Computed values

| Compound | Space group | Case | expt. | Theory | Remark | Highest-frequency Γ mode without LO–TO splitting [cm-1] |
|---|---|---|---|---|---|---|
| NiCuZn2 | Pmmm | +2.4% biaxial strain in the (010) plane | - | PET-OMat-S (machine-learned potential) | without LO-TO splitting | 230 |
| PbSi$_{5}$N$_{8}$ | R$\bar{3}$m | - | - | MACE-MPA-0 (machine-learned potential) | without LO-TO splitting | 827 |
| wurtzite BP | P63mc | - | BP (zinc blende, F-43m): highest zone-centre phonon 794 cm⁻¹ (300 K, Raman scattering) | GFN1-xTB (tight binding) | without LO-TO splitting | 789 |
| B20 CoSi | P213 | - | highest zone-centre phonon 420 cm⁻¹ (single crystal, infrared reflectivity) | PBE | without LO-TO splitting | 424 |
| cadmium diiodide | - | atomically thin sheet, in-plane strain: +0.75%, biaxial | - | PBEsol | without LO-TO splitting | 144 |
| ordered Sn$_{0.125}$Si$_{0.875}$ | R3 | - | - | GFN1-xTB (tight binding) | without LO-TO splitting | 462 |
| MgGe$_{2}$ZnO$_{4}$ | P3m1 | - | - | SevenNet-0 (machine-learned potential) | without LO-TO splitting | 566 |
| Ba3Sr2Bi3 | P-4m2 | - | - | MACE-MPA-0 (machine-learned potential) | without LO-TO splitting | 106 |
| ordered Sn$_{0.5}$Si$_{0.5}$O$_{2}$ | I4$_{1}$md | - | - | MACE-MPA-0 (machine-learned potential) | without LO-TO splitting | 841 |
| MgAl$_{3}$B$_{8}$ | Pmmm | +3.6% biaxial strain in (001), no Poisson relaxation | - | PBEsol | without LO-TO splitting | 935 |
| AgCuPdSb | F-43m | - | - | PBEsol | without LO-TO splitting | 148 |
| cubic caesium silver bismuth chloride | - | - | highest zone-centre phonon 280 cm⁻¹ (single crystal, Raman spectroscopy at 532 nm) | PBE | without LO-TO splitting | 256 |
| platinum disulphide | P$\bar{3}$m1 | -0.8% strain applied along the [1$\bar{1}$00] axis | PtS2 (P-3m1): highest zone-centre phonon 343 cm⁻¹ (film, Raman) | GFN1-xTB (tight binding) | without LO-TO splitting | 445 |
| TiW | P2$_{1}$/m | (001) in-plane biaxial strain of +1% | - | PBEsol | without LO-TO splitting | 265 |
| trigonal tellurium | P3$_{1}$21 | (10$\bar{1}$0) in-plane biaxial strain of +1.5% | unstrained Te (P3121): highest zone-centre phonon 141.2 cm⁻¹ (powder, Raman) | PBE | without LO-TO splitting | 129 |
| indium monophosphide | - | shear strain of +2.4% between the [110] and [001] directions | unstrained InP (zinc blende (B3), F-43m): highest zone-centre phonon 306.9 cm⁻¹ (confocal micro-Raman) | Vashishta (force field) | without LO-TO splitting | 323 |
| TiW$_{6}$ | Fmmm | - | - | EAM (force field) | without LO-TO splitting | 272 |
| Sn$_{2}$WTeS$_{8}$ | Pmm2 | - | - | PET-OMat-S (machine-learned potential) | without LO-TO splitting | 518 |
| CsCl-type ruthenium monoaluminide | - | keeping the RuGa lattice | - | PBEsol | without LO-TO splitting | 314 |
| Cs$_{2}$HgSe | Fm$\bar{3}$m | keeping the Cs$_{2}$HgTe lattice | - | PBEsol | without LO-TO splitting | 58 |
| ordered Ge$_{0.25}$Si$_{0.75}$ | P2/m | (001) in-plane biaxial strain of +2.4% | Ge0.25Si0.75 (diamond-type random alloy, Fd-3m): highest zone-centre phonon 502 cm⁻¹ (film, 300 K, Raman scattering) | PET-MAD-S 1.6 (machine-learned potential) | without LO-TO splitting | 482 |
| ordered Ta$_{0.75}$Nb$_{0.25}$S$_{2}$ | - | atomically thin sheet, in-plane strain: +2%, biaxial | - | r2SCAN | without LO-TO splitting | 394 |
| layered perovskite distrontium titanate | - | - | highest zone-centre phonon 578 cm⁻¹ (powder, Raman) | rigid-ion Morse (force field) | without LO-TO splitting | 691 |
| B$_{6}$NSb$_{5}$ | P3m1 | - | - | PET-OMat-S (machine-learned potential) | without LO-TO splitting | 916 |